First-principles data

At the r²SCAN+rVV10 level, orthorhombic Na2CdCl4 [Pbam] shows an average volume per atom of 23.0 Å^3/atom. According to r²SCAN+rVV10, orthorhombic MgTeO3 [Pnma] has an average volume per atom of 11.9 Å^3/atom. At the r²SCAN+rVV10 level, Na2Th4P5 [P-3m1] shows an average volume per atom of 24.6 Å^3/atom. According to r²SCAN, monoclinic Li11Ir7Pt4Ga22 [C2/m] has an average volume per atom of 13.9 Å^3/atom. According to optB86b-vdW, monoclinic Ca2(O2)Cl2 [C2/m] has an average volume per atom of 19.3 Å^3/atom. According to r²SCAN+rVV10, tetragonal Ba4Bi2O [I4/mmm] has an average volume per atom of 36.9 Å^3/atom. At the r²SCAN+rVV10 level, trigonal YZr2Po3Te3 [P-31m] shows an average volume per atom of 33.3 Å^3/atom. According to r²SCAN, Pd3As2Se2 [P-3m1] has an average volume per atom of 18.7 Å^3/atom. At the r²SCAN level, trigonal LaCuZnAs2 [P3m1] shows an average volume per atom of 21.2 Å^3/atom. According to r²SCAN, trigonal LiZnAlF6 [P312] has an average volume per atom of 9.9 Å^3/atom. According to r²SCAN, Ba3Pd4P4 [P1] has an average volume per atom of 26.4 Å^3/atom. According to r²SCAN+rVV10, Na2CoIrS4 [P2/m] has an average volume per atom of 16.8 Å^3/atom. According to GGA-PBE, Th5Sn3 [I4/mcm] has an average volume per atom of 30.6 Å^3/atom. Experimentally, Th5Sn3 (P63/mcm) has a volume of 30.53 Å³/atom (diffraction). According to r²SCAN, hexagonal Pt2Ga2Pb [P6_3/mmc] has an average volume per atom of 19.4 Å^3/atom. At the r²SCAN level, monoclinic CaY2Pd2 [C2/m] shows an average volume per atom of 25.6 Å^3/atom. At the GGA-PBE level, trigonal Na2ThP2 [P-3m1] shows an average volume per atom of 24.7 Å^3/atom. According to r²SCAN+rVV10, orthorhombic Sr4CuGaSi2 [Amm2] has an average volume per atom of 28.7 Å^3/atom. At the r²SCAN+rVV10 level, cubic CaAuBi [F-43m] shows an average volume per atom of 27.0 Å^3/atom. As measured, it has a volume of 26.80 Å³/atom (diffraction). According to r²SCAN+rVV10, trigonal Pb2SeCl2 [P-3m1] has an average volume per atom of 29.4 Å^3/atom. At the GGA-PBE level, CsLi3Pt6 [P-31m] shows an average volume per atom of 20.2 Å^3/atom. According to r²SCAN, hexagonal SrSmThAl6 [P6mm] has an average volume per atom of 24.9 Å^3/atom. According to r²SCAN, orthorhombic Y4MgNi4 [Immm] has an average volume per atom of 20.6 Å^3/atom. According to r²SCAN+rVV10, monoclinic Mn(OH)2·2H2O [C2/m] has an average volume per atom of 7.1 Å^3/atom. According to r²SCAN, orthorhombic Ir3Zn [Pmmn] has an average volume per atom of 14.1 Å^3/atom.